MACE-MPA-0 (machine-learned potential) predicts that FeSi (#216) has an average volume per atom of 18 Å³ per atom.
BEEF-vdW gives SiGeSb2Se6 (R3) an average volume per atom of 30 Å³ per atom.
Experimentally, SrSnO3 (Pnma) has a volume of 13.07 Å³/atom (diffraction). MACE-MPA-0 (machine-learned potential) predicts that tetragonal perovskite SrSnO₃ has an average volume per atom of 14 Å³ per atom.
DFT (LDA) gives BeHg₃S₄ (#215) an average volume per atom of 21 Å³ per atom.
DFT-r2SCAN predicts that ordered Ge₁.₅Si₁.₅C (#6) (+0.5% biaxial strain in the (001) plane) has an average volume per atom of 16 Å³ per atom.
DFT-HSE06 predicts that A15 V₃Co (+2% biaxial strain in the (110) plane) has an average volume per atom of 12 Å³ per atom.
When Pb2UP2O10 (P-1) is measured, the volume is 15.35 Å³/atom (diffraction). MACE-MPA-0 (machine-learned potential) predicts that Pb₂UP₂O₁₀ (#12) (remark: doubtful: it relaxed to a cell whose proportions differ from the given one's by over 8%) has an average volume per atom of 17 Å³ per atom.
DFT-PBEsol gives CuAg₆Bi₂ (#189) an average volume per atom of 19 Å³ per atom.